Computed values

crystal; symmetry; case; experiment; theory; remark; result
Mo2TiS5Se; -; I substitutional on S (site 1 of 5) in a sheet, 1/15 substitution; -; rMS-RPBEl; doubtful; electron work function 5.31 eV
AuCo2Zr2(100) surface; #127; thickness t = 10.3 Å; -; HSE06 hybrid DFT; -; electron work function 3.58 eV
AuNiY; #14; -; -; r2SCAN meta-GGA; -; volume per atom 18.6 Å³ per atom
Sn2Ru3Sc(10-10) surface; #164; thickness t = 3.9 Å; -; HSE06 hybrid DFT; -; theoretical Eg 0.00 eV
Lu4Zr3TiO14; R-3m; -; -; MACE-MPA-0 (machine-learned potential); -; incompressibility 174 GPa
IrFe3; #166; -; -; SevenNet-l3i5 (machine-learned potential); -; incompressibility 236 GPa
MnPt2Al; -; (110) film, about 12 Å thick; -; DFT-LDA; not the ground state; electron work function 4.79 eV
NiRuTa2Si2; #160; -; -; HISS; doubtful; reciprocal of the direction-averaged inverse hole effective mass 0.778 m₀
Bi2O2ClBr; #99; Cd substitutional on Bi (site 2 of 2), 1/8 substitution; -; rev-vdW-DF2; -; "theoretical widest gap in the density of states around EF 2.473 eV; theoretical gap between the highest occupied and lowest unoccupied levels 0.000 eV"
MoHfN2; #187; neutral Mo self-interstitial, calculated in a cell of 32 atoms; -; r2SCAN meta-GGA; -; electronic density of states near the Fermi level (within about 0.4 eV) 0.421 states/eV per atom
Ca2BN2Cl(001) surface; #62; thickness t = 13.4 Å; bulk Ca2BN2Cl (Pnma): band gap 3.99 eV (powder, diffuse reflectance); HSE06 hybrid DFT; -; theoretical Eg 0.66 eV
CrRuO4; #65; -; -; r2SCAN meta-GGA; -; highest spin magnetic moment among all atomic sites 2.049 μB